WZnAl2 (space group I4/mmm) by DFT-HSE06 (remark: doubtful: it includes the strain energy of another functional's geometry) -> formation energy -0.1 eV per atom
Cd5Lu4Sc (space group P4/mmm) by DFT-PBEsol -> formation energy -0.3 eV per atom
Hf2S5SeZr (space group P3m1) by r2SCAN+D3(BJ) -> formation energy -1.8 eV per atom
Ge3SSe2Te3 (space group P3m1) by rev-vdW-DF2 -> volume 24 Å³ per atom
ordered Hf0.2Ti0.8N (space group Immm), +1% [010] uniaxial strain by PET-OMat-S (machine-learned potential) -> energy relative to the unstrained cell 1.353 meV/atom, uniaxial stress, positive in tension 4.285 GPa
AsGeTa (space group P4/nmm) by PET-OMat-S (machine-learned potential) -> formation energy -0.3 eV per atom
CsF6HgLi (space group P-31c) by PET-MAD-S 1.6 (machine-learned potential) -> shear modulus (Hill average) 8.28 GPa, Young's modulus (Hill average) 22.47 GPa, highest zone-centre vibration of the computed cell 481.7 cm⁻¹, energy relative to the P312 order -0.314 meV/atom, Poisson's ratio (Hill average) 0.356, longitudinal speed of sound in a polycrystal 2.869 km/s
A15 SnV3, biaxial ε_∥ = -1.5%, (111) plane by DFT-HSE06 -> calculated band gap 0.0 eV [expt.: unstrained SnV3 (Pm-3n): band gap = 0 eV (a metal, no gap)]
Al2CuPSe2 (space group I-4m2), fixed CuAl2PTe2 cell by HSE12 -> calculated band gap 2.0 eV
CaAg6Pb2 (space group P4/mmm) by DFT-r2SCAN -> volume 22 Å³ per atom
Hg3Mn3S4Te2 (space group P3m1) by DFT-r2SCAN -> volume 27 Å³ per atom
InSbSnTe4, sheet by DFT (LDA) (remark: doubtful) -> ionization potential 5.4 eV
Sr3MnN3 (space group P63/m), +1% biaxial strain in the (0001) plane, other dimensions held by DFT-r2SCAN -> mean distance to the nearest neighbour 2.136 Å, shortest distance from Sr to its first shell of neighbours 2.663 Å, longest distance from Sr to its first shell of neighbours 2.913 Å
Ag3Ga2 (space group C2/m) by MACE-MPA-0 (machine-learned potential) -> lowest optical phonon at the zone centre (negative if imaginary) -50.76 cm⁻¹
AuCuO2 (space group R-3m) by DFT-r2SCAN (remark: doubtful: the cell is unstable against strain in DFT) -> elastic constant C11 -1014 GPa, elastic constant C12 1283 GPa, elastic constant C13 111.8 GPa, elastic constant C33 236.8 GPa, elastic constant C44 -49.24 GPa
Ga2Al3PAs4 (space group Imm2) by MACE-MPA-0 (machine-learned potential) -> shear modulus (Hill average) 36.63 GPa, Young's modulus (Hill average) 95.17 GPa, Poisson's ratio (Hill average) 0.299, Vickers hardness (empirical estimate) 5.531 GPa, longitudinal speed of sound in a polycrystal 5.661 km/s, transverse speed of sound in a polycrystal 3.031 km/s
W2Ru6SiGe3 (space group I4mm) by MACE-MPA-0 (machine-learned potential) -> volume 14 Å³ per atom
Au9In4 (space group P-43m), +3% biaxial strain in the (001) plane by PET-OMat-S (machine-learned potential) -> energy relative to the unstrained cell 4.122 meV/atom, mean in-plane stress, positive in tension 1.123 GPa
As3B4Ga2Sb3 (space group P3m1) by PBEsol+D3 (remark: doubtful: the gap is so narrow that the bands may be inverted) -> mean electron effective mass 0.15 electron masses
Re4Fe7RhSi4 (space group P-43m) by PBEsol+DMFT -> largest lasting moment of a d shell in the paramagnet 1.380 μB, largest instantaneous moment of a d shell 2.022 μB
C8H10 (space group Pbca) by DFT (LDA) -> lowest optical phonon at the zone centre (negative if imaginary) 15.85 cm⁻¹
Ag3S3TeV (space group R3m) by DFT-HSE06 -> calculated band gap 1.6 eV
CoNb3Ni2Si3 (space group P3m1), fixed Hf3CoNi2Si3 cell by DFT-r2SCAN -> calculated band gap 0.0 eV
AgCoCu (space group I4mm), pressurized to 8 GPa by DFT-HSE06 -> net magnetic moment 0.8 μB per atom
AsBBrH5 (space group Cmc21) by r2SCAN+D3(BJ) -> median energy of the optical transitions 8.837 eV
Ni2In-type SrF2 (space group P63/mmc) by DFT-r2SCAN -> median energy of the optical transitions 14.28 eV
B2 GaRh by PBEsol+DMFT -> largest lasting moment of a d shell in the paramagnet 0.042 μB, largest instantaneous moment of a d shell 1.172 μB, mass enhancement of the quasiparticles 1.091
Au2GaMg (space group Fm-3m) by RPA@r2SCAN -> formation energy -0.3 eV per atom
Al3As3BSb (space group P3m1) by DFT-PBEsol -> elastic constant C33 173.9 GPa, elastic constant C44 29.76 GPa, Poisson's ratio (Hill average) 0.290, Vickers hardness (empirical estimate) 5.235 GPa, longitudinal speed of sound in a polycrystal 5.330 km/s, transverse speed of sound in a polycrystal 2.900 km/s
ClLaO4Sb2 (space group P4/mmm) by SevenNet-l3i5 (machine-learned potential) -> bulk modulus 64 GPa
Zr2TiPtS8 (space group P2/m), +3.6% uniaxial strain along [010] by rev-vdW-DF2 (remark: doubtful: the gap is so narrow that the bands may be crossed or inverted) -> calculated band gap 0.1 eV
BeMgO2 (space group I-42d) by BEEF-vdW -> bulk modulus 151 GPa